| formula | symmetry | system | method | remark | result | experiment |
|---|---|---|---|---|---|---|
| LuTeH | P-6m2 | - | PBEsol+D3(BJ) | - | volume 16.8 Å³/atom | - |
| CaTl3 | Pm-3m | neutral Tl vacancy, 32-atom cell, Ca-rich | DFT (LDA) | doubtful: it includes the strain energy of another functional's geometry | formation energy 0.53 eV | - |
| Cu₂GeS₃ | Imm2 | (100)-oriented surface, 9.4 Å slab | r²SCAN+SOC | - | ionization energy 5.29 eV | - |
| Hf3VTe8 | R-3m | - | DFT (LDA) | doubtful | net magnetic moment 0.11 μB/atom | - |
| K₂MgGeSe₄ | - | (100)-cut slab, roughly 12 angstroms thick, using the ordered phase's crystallographic axes | vdW-DF | - | ionization energy 5.67 eV | - |
| C49 HfGe₂ | - | (100)-oriented surface, 9.5 Å slab | DFT-PBEsol | doubtful: the cell's symmetry or starting geometry may have kept it from a lower structure | surface energy 1.79 J/m2 | - |
| LaYRuCu | F-43m | (110) surface, 12.2 Å film | DFT-PBEsol | - | surface energy 1.03 J/m2 | - |
| InGa₃P₂As₂ | Cm | (010)-oriented surface, 10.0 Å slab | DFT-r2SCAN | - | ionization energy 5.33 eV | - |
| 1T-ZrTe₂ | - | substitutional molybdenum impurity at the zirconium site (Mo_Zr), 1 of 9 replaced | rVV10 | - | spin polarisation near the Fermi level 10.55 % | - |
| La₂Au₂CuPt₃ | Cm | - | DFT-r2SCAN | - | density 13.37 g/cm³; mean distance to the nearest neighbour 2.711 Å; lattice constant a 10.83 Å; lattice constant b 4.348 Å; lattice constant c 6.963 Å; β of the conventional cell 90.64 ° | - |
| SrIr₂B₂ | Fddd | substitutional aluminum impurity at the boron site (Al_B), 1 of 12 replaced | DFT-HSE06 | - | density of states within about 0.4 eV of the Fermi level 0.128 states/eV per atom | - |
| ZrTiSe2Te2 | - | neutral Se vacancy in a sheet, 36-atom cell, from the pure elements | DFT-HSE06 | doubtful: it includes the strain energy of another functional's geometry | formation energy 2.72 eV | - |
| NbW₂MoB₄ | Amm2 | substitutional gallium impurity at the boron site (Ga_B) (site 1 of 3), 1 of 12 replaced | DFT-r2SCAN | - | lattice constant a 6.309 Å; lattice constant b 3.227 Å; lattice constant c 8.644 Å; change in volume per atom 3.909 % | - |
| monoclinic HfO₂ | - | substitutional magnesium impurity at the hafnium site (Mg_Hf), 1 of 8 replaced | DFT-PBEsol | - | net spin moment of the cell 2 μB; largest spin moment on one atom 0.433 μB | - |
| γ-TiAl | P4/mmm | Ge substituting for Al, 1 in 16 | DFT-PBEsol | - | density of states within about 0.4 eV of the Fermi level 0.860 states/eV per atom | - |
| Fe3Co2 | P4/mmm | (101) surface, 11.0 Å film | DFT-HSE06 | doubtful | work function 3.80 eV | - |
| BiSb₃Se₄Te₂ | Cm | - | r²SCAN+D3(BJ) | - | mean electron effective mass 0.13 m_e | - |
| Fe₁₂PdPt₃ | Im3̄m | - | DFT-r2SCAN | - | volume 13.1 Å³/atom | - |
| Cu₆ZnGa | P6̄m2 | substitutional silicon impurity at the gallium site (Si_Ga), 1 of 6 replaced | BEEF-vdW | doubtful: it includes the strain energy of another functional's geometry | substitution energy 0.22 eV | - |
| V₂B₃ | Cmcm | - | DFT (LDA) | - | computed band gap 0.00 eV | - |
| Zr₄Fe₂Pt₂SbAs₃ | C2 | - | DFT-HSE06 | - | computed band gap 1.51 eV | - |
| Ti3Cu3S8 | R-3m | - | DFT-r2SCAN | - | formation energy -1.10 eV/atom | - |
| Ta₃NbV₆Si₆ | Amm2 | substitutional lead impurity at the vanadium site (Pb_V) (14-fold site), 8.33% Pb-doped | DFT-HSE06 | - | density of states within about 0.4 eV of the Fermi level 0.454 states/eV per atom | - |
| DyCoGa₅ | P4/mmm | - | DFT-PBEsol | - | density of states within about 0.4 eV of the Fermi level 0.890 states/eV per atom; spin polarisation near the Fermi level -64.90 %; largest spin moment on one atom 4.719 μB | - |
| Fe₂CoPt | I4̄m2 | neutral cobalt-on-platinum antisite (Co_Pt), 36-atom cell, μ_i = μ_i(pure element) | DFT-r2SCAN | - | formation energy 0.69 eV | - |
| HfV₃C₄ | R3̄m | neutral vanadium vacancy (Vac_V) (site 1 of 2), 32-atom cell, μ_i = μ_i(pure element) | DFT-r2SCAN | - | formation energy 5.98 eV | - |
| LiAlSe₂ | I4̄2d | (110)-oriented surface, 6.2 Å slab | HSEsol | - | electron affinity 3.33 eV | - |
| Sb₂CrS₆ | C2/m | two-dimensional crystal, thickness 1 layer | PBEsol+DMFT | - | largest lasting moment of a d shell in the paramagnet 2.834 μB; largest instantaneous moment of a d shell 3.127 μB | - |
| wolframite-type ScNbO4 | P2/c | Y substituting for Nb, 1 in 4 | DFT-HSE06 | - | computed widest gap near the Fermi level 3.907 eV; computed gap between filled and empty levels 0.232 eV; net spin moment of the cell 2 μB; largest spin moment on one atom 0.400 μB | undoped ScNbO4 (monoclinic wolframite-type, P2/c): band gap 4.8 eV (powder, UV-vis diffuse reflectance) |
| epsilon-InSe | - | substitutional cadmium impurity at the indium site (Cd_In) (site 2 of 2), 1 of 16 replaced | r²SCAN+rVV10 | doubtful | substitution energy 0.83 eV | - |
| Ta₆Mo₅Co | Immm | (001)-oriented surface, 20.2 Å slab | HISS | doubtful: it includes the strain energy of another functional's geometry | surface energy 3.35 J/m2 | - |
| Cs₂KNaAu₂As₂ | Pm | - | DFT-PBEsol | doubtful: the cell and its end members may not have kept one structure | energy of mixing from K3NaAu2As2 and Cs3NaAu2As2 in the Pm structure 14.31 meV/atom | - |